According to HSE06 hybrid DFT, Ca1 Fe1 O1 S1 in No. 36 has a density of 3.330 g/cc, an average nearest-neighbor distance of 2.149 Å, a cell length a of 3.775 Å, a b-axis length of 5.773 Å, a length of lattice vector c of 6.853 Å and a conventional-cell β of 106.0 degrees.

At the r2SCAN meta-GGA level, Hf2ZrTiSi4 in Pm shows a V/N of 17 Å³ per atom.

According to EAM (force field), Fe1 Ni1 Pd1 in No. 12 (remark: doubtful: it relaxed to a cell whose proportions differ from the given one's by over 8%; without LO-TO splitting) has a highest optical phonon frequency at Γ of 255 cm⁻¹.

According to DFT-LDA, Al4 S1 Se1 Te2 in No. 160 has a hole effective mass (harmonic mean over directions) of 0.328 m0.

At the DFT (PBEsol) level, Fe1 Mg1 Sc2 in No. 123 (-2% (001) biaxial strain) shows a computed energy band gap of 0.0 eV.

According to vdW-DF-C09, Co1 Ir1 Ni1 Ta1 in No. 47 has a N(E) within ~0.2 eV of EF of 0.659 states/eV per atom, a Fermi velocity averaged over the Fermi surface of 2.776 10⁵ m/s, a spin polarisation near the Fermi level of -39.03 % and a maximum spin magnetic moment on a single atom of 0.480 μB.

At the SevenNet-l3i5 (machine-learned potential) level, hexagonal Mn3Sn (at 2 GPa) shows a C44 of 62.64 GPa, a Poisson's ratio (Hill) of 0.294, a speed of sound (longitudinal, polycrystalline) of 4.834 km s⁻¹, a transverse acoustic velocity vT in polycrystalline form of 2.611 km s⁻¹ and a θD^el of 360.0 K. In experiments on Mn3Sn (hexagonal kagome, antiferromagnetic, P63/mmc) at ambient pressure, the C44 is 52 GPa (single crystal, 300 K, resonant ultrasound spectroscopy).

At the r2SCAN meta-GGA level, Al1 Ti4 in No. 139 shows a formation enthalpy of -0.2 eV per atom.

According to HSE06 hybrid DFT, Ag2 Al1 B1 Se4 in No. 82 has a cell length a of 5.869 Å, a length of lattice vector c of 10.16 Å, a density of 5.404 g/cc and an average nearest-neighbor distance of 2.263 Å.

At the SG4 level, Bi1 Mg6 N1 Sb1 in No. 216 (+3% (001) biaxial strain) shows a N(E) within ~0.2 eV of EF of 0.343 states/eV per atom, a ΔE vs. the undeformed cell of 3.891 meV atom⁻¹ and an average in-plane stress (tensile positive) of 1.217 GPa.

At the HSE12s level, Al1 Cu2 Ga1 O4 in No. 166 shows an electron effective mass m* of 0.56 m0.

According to DFT (PBEsol), Ba1 Cd1 Ge1 S4 in No. 11 has a V/N of 24 Å³ per atom.

At the DFT (PBEsol) level, a sheet of CoCrS2Br2 (+2% uniaxial strain along a shortest lattice vector, other dimensions held) shows a total magnetic moment per atom of 0.5 μB per atom.

At the PET-MAD-S 1.6 (machine-learned potential) level, Au2CuIn in Fm-3m shows a Hill shear modulus of 6.86 GPa, a Young's modulus (Voigt–Reuss–Hill average) of 20.18 GPa, a C11 of 117.6 GPa, a C12 of 116.7 GPa, a C44 of 20.68 GPa and a Poisson's ratio (Hill) of 0.471.

At the DFT (PBEsol) level, La2 Mg1 Mo1 O6 in No. 148 shows a total magnetic moment per atom of 0.2 μB per atom.

According to r2SCAN meta-GGA, Ga6 Ta5 in No. 65 has a V/N of 16 Å³ per atom.

According to HSEsol, ordered Si0.5Ge0.4Sn0.1 in No. 44 (+2.4% uniaxial deformation along [001]) has a computed lowest direct band-gap energy E_dir of 0.630 eV.

At the vdW-DF3-opt2 level, Mg2 O4 Pt1 in No. 65 shows a computed lowest direct band-gap energy E_dir of 1.944 eV.

According to HSE06 hybrid DFT, Pb5 Sn1 Te6 in No. 12 has a formation enthalpy of -0.4 eV per atom.

At the PBEsol+DMFT level, Cu3 Mo1 S4 in No. 215 (fixed MoCu3Se4 cell) shows a largest local d moment surviving at long times in the paramagnet of 0.767 μB, a largest instantaneous d-electron local moment of 1.831 μB and a QP mass enhancement of 1.478.

According to SevenNet-l3i5 (machine-learned potential), BaPtBiO6 in P-31m has a formation enthalpy of -1.2 eV per atom.

At the TM level, Ag3 Au1 O6 in No. 1 shows an electron effective mass m* of 0.88 m0.

According to SevenNet-l3i5 (machine-learned potential), Ga4 Pd3 Pt1 in No. 146 (remark: without LO-TO splitting) has a highest optical phonon frequency at Γ of 218 cm⁻¹.

At the r²SCAN+D3(BJ) level, C3H12TlN in No. 160 (at 3 GPa) (remark: doubtful) shows an electron effective mass m* of 2.41 m0.

According to rev-vdW-DF2, Cl1 I1 Sc1 in No. 1 (-0.75% (001) biaxial strain) has a computed energy band gap of 0.0 eV.

According to LDA+SOC, 1T-vanadium ditelluride (-1.5% (0001) biaxial strain) has a total magnetic moment per atom of 0.1 μB per atom.

According to DFT (PBEsol), Ni4CuIn5 in P3m1 has a N(E) within ~0.2 eV of EF of 0.574 states/eV per atom.

At the BEEF-vdW level, VMnFe4 in F-43m (remark: doubtful) shows a formation enthalpy of 0.0 eV per atom.

According to WC, BaLa5Te8 in I-4 (remark: doubtful: it includes the strain energy of another functional's geometry) has a formation enthalpy of -1.7 eV per atom.

At the PET-OMat-S (machine-learned potential) level, Be1 Hg1 Se5 Zn3 in No. 21 (C2 atomic arrangement with 40% mixed pairs) shows a Hill shear modulus of 26.03 GPa, a Young's modulus (Voigt–Reuss–Hill average) of 67.50 GPa, a maximum zone-centre phonon frequency ω_max of the modelled cell of 470.3 cm⁻¹, a Poisson's ratio (Hill) of 0.296, a speed of sound (longitudinal, polycrystalline) of 3.991 km s⁻¹ and a transverse acoustic velocity vT in polycrystalline form of 2.147 km s⁻¹.

According to HSE06 hybrid DFT, HfSnPtTe6 in Cm has a computed lowest direct band-gap energy E_dir of 0.940 eV.

At the r2SCAN meta-GGA level, Al6 As6 Bi1 In2 Sb1 in No. 8 shows a V/N of 26 Å³ per atom.